Computed values

## ordered ZrGe0.75Sn0.25 (P3m1)
PET-OMat-S (machine-learned potential) results
volume per atom: 22.3 Å³ per atom

## Mo1 S2 Se2 W1 (P-6m2), (0001) plane strained biaxially by +1%, remaining dimensions unchanged
r²SCAN+D3(BJ) results
remark: without LO-TO splitting
highest phonon wavenumber at q = 0 (without LO–TO splitting): 457 1/cm

## N3 Nb2 V1 (C2/m)
r²SCAN results
minimum first-shell coordination distance d_min of Nb: 2.103 Å
longest Nb bond length in the first coordination shell: 2.249 Å

## aluminum nitride (P63/mmc)
LDA results
remark: without LO-TO splitting
highest phonon wavenumber at q = 0 (without LO–TO splitting): 895 1/cm
experimental value: AlN (F-43m): highest zone-centre phonon = 646 cm⁻¹ (film, infrared spectroscopic ellipsometry)